Computed values

CoPdAgIn in Pmmm, sheared by +4.5% between the [001] and [010] axes by r²SCAN (remark: without LO-TO splitting) → highest-frequency Γ mode without LO–TO splitting 195 cm^-1
Zr2PdAu in P4/mmm by GGA-PBEsol (remark: without LO-TO splitting) → highest-frequency Γ mode without LO–TO splitting 208 cm^-1
wurtzite cadmium(II) selenide, under uniaxial strain of +1.5% in the [11-20] direction, other dimensions fixed by r²SCAN (remark: without LO-TO splitting) → highest-frequency Γ mode without LO–TO splitting 180 cm^-1
CuNbO3 in C2/m, biaxially strained by +1.5% in the (100) plane by GGA-PBEsol (remark: without LO-TO splitting) → highest-frequency Γ mode without LO–TO splitting 880 cm^-1
H2As2ZrO6 in P-3m1, lattice parameters set to H2P2ZrO6 values by rVV10 (remark: without LO-TO splitting) → highest-frequency Γ mode without LO–TO splitting 2212 cm^-1
CaZn2In in P4/mmm, lattice parameters set to CaAu2In values by vdW-DF-cx (remark: without LO-TO splitting) → highest-frequency Γ mode without LO–TO splitting 212 cm^-1
indium orthoniobate in F-43m by r²SCAN (remark: without LO-TO splitting) → highest-frequency Γ mode without LO–TO splitting 988 cm^-1 [measured: InNbO4 (P2/c): highest zone-centre phonon = 817 cm⁻¹ (powder, Raman spectroscopy)]
gahnite (zinc aluminate), biaxially strained by -1% in the (110) plane by GGA-PBEsol (remark: without LO-TO splitting) → highest-frequency Γ mode without LO–TO splitting 764 cm^-1 [measured: unstrained ZnAl2O4 (Fd-3m): highest zone-centre phonon = 758 cm⁻¹ (single crystal, Raman)]
Cs2Na3H5 in C2/m by r²SCAN (remark: without LO-TO splitting) → highest-frequency Γ mode without LO–TO splitting 835 cm^-1
YPdP in P63/mmc by PET-OMat-S (machine-learned potential) (remark: without LO-TO splitting) → highest-frequency Γ mode without LO–TO splitting 303 cm^-1
Sc2ZnIn in Fm-3m by BEEF-vdW (remark: without LO-TO splitting) → highest-frequency Γ mode without LO–TO splitting 200 cm^-1
m-lanthanum orthoniobate, biaxially strained by +1% in the (010) plane by GGA-PBEsol (remark: without LO-TO splitting) → highest-frequency Γ mode without LO–TO splitting 778 cm^-1 [measured: unstrained LaNbO4 (monoclinic fergusonite, C2/c): highest zone-centre phonon = 803.4 cm⁻¹ (powder, 300 K, Raman spectroscopy)]
Sc3ZnGa2 in P4/mmm by PET-OMAD-S (machine-learned potential) (remark: without LO-TO splitting) → highest-frequency Γ mode without LO–TO splitting 226 cm^-1
NbV3Ni2 in Fmm2, on the lattice of Ta3NbNi2 by GGA-PBEsol (remark: without LO-TO splitting) → highest-frequency Γ mode without LO–TO splitting 313 cm^-1
ordered Ga0.2Al0.8Sb in R3m by PET-OMAD-S+D3(BJ) (machine-learned potential) (remark: without LO-TO splitting) → highest-frequency Γ mode without LO–TO splitting 338 cm^-1
BaAu2P4 in Fddd, biaxially strained by +2% in the (010) plane by HSE (remark: without LO-TO splitting) → highest-frequency Γ mode without LO–TO splitting 470 cm^-1
Hg2Zn3S3Te2 in R3m by GGA-PBEsol (remark: without LO-TO splitting) → highest-frequency Γ mode without LO–TO splitting 317 cm^-1
Y5B in R-3m by PET-OMat-S (machine-learned potential) (remark: without LO-TO splitting) → highest-frequency Γ mode without LO–TO splitting 453 cm^-1
ordered Si0.5Ge0.125Sn0.375 in Pmm2, at 2 GPa by HISS (remark: without LO-TO splitting) → highest-frequency Γ mode without LO–TO splitting 476 cm^-1
Pd5AgSi in P4/mmm by GGA-PBEsol (remark: without LO-TO splitting) → highest-frequency Γ mode without LO–TO splitting 358 cm^-1
TaNiGe2 in P4/mmm by GGA-PBEsol (remark: without LO-TO splitting) → highest-frequency Γ mode without LO–TO splitting 198 cm^-1
Sr4SiGeO8 in F222, sheared by +1.5% between the [100] and [001] axes by GGA-PBEsol (remark: without LO-TO splitting) → highest-frequency Γ mode without LO–TO splitting 862 cm^-1
Co2SbAsS2 in P21 by PET-MAD-S 1.6 (machine-learned potential) (remark: without LO-TO splitting) → highest-frequency Γ mode without LO–TO splitting 389 cm^-1
Sr3Ti2SnO9 in P-3m1, -1.2% [11-20] uniaxial strain by GGA-PBEsol (remark: without LO-TO splitting) → highest-frequency Γ mode without LO–TO splitting 832 cm^-1
Mg3Zn3GeS8 in C2/m by SevenNet-0 (machine-learned potential) (remark: without LO-TO splitting) → highest-frequency Γ mode without LO–TO splitting 302 cm^-1
HgZnSn2Bi4 in I-4 by PET-OMAD-S (machine-learned potential) (remark: without LO-TO splitting) → highest-frequency Γ mode without LO–TO splitting 163 cm^-1
B4N2PAs in R3m, +1.6% [11-20] uniaxial strain by GGA-PBEsol (remark: without LO-TO splitting) → highest-frequency Γ mode without LO–TO splitting 1067 cm^-1
beta-Cu2HgI4 in I-42m, +3% uniaxial strain along [001] by LDA (remark: without LO-TO splitting) → highest-frequency Γ mode without LO–TO splitting 164 cm^-1
stannite Cu2ZnGeSe4 in I-42m, -1.2% uniaxial strain along [100] by PET-MAD-S 1.6 (machine-learned potential) (remark: without LO-TO splitting) → highest-frequency Γ mode without LO–TO splitting 250 cm^-1
Sr6Bi3IBr2 in C2/m, under biaxial strain of +4.5% in the (001) plane, other dimensions fixed by r²SCAN (remark: without LO-TO splitting) → highest-frequency Γ mode without LO–TO splitting 122 cm^-1
ordered ZnS0.4Se0.6 in Imm2, -2.4% [010] uniaxial strain by GGA-PBEsol (remark: without LO-TO splitting) → highest-frequency Γ mode without LO–TO splitting 332 cm^-1
PdAuCu2 in R3m by GGA-PBEsol (remark: without LO-TO splitting) → highest-frequency Γ mode without LO–TO splitting 254 cm^-1